Simulation summary

Crystal, Space group, System, experiment, Method, Result
KO3Cl phase II, -, -, "KO3Cl (P21/m): formation enthalpy -397.7 kJ/mol (298.15 K, National Bureau of Standards evaluation of thermochemical measurements)", DFT (PBEsol), ΔE_f -0.84 eV/atom
TlAuI4, No. 14, "sheet, 2 layers", -, rev-vdW-DF2, calculated lowest direct band-gap energy E_dir 0.405 eV
rock-salt ScP, Fm-3m, -, -, AM05, mean density of states in a window of roughly ±0.2 eV centred on E_F 0.132 states/eV per atom
CdZnMg2Cl8, No. 2, -, -, DFT (LDA), ΔE_f -1.65 eV/atom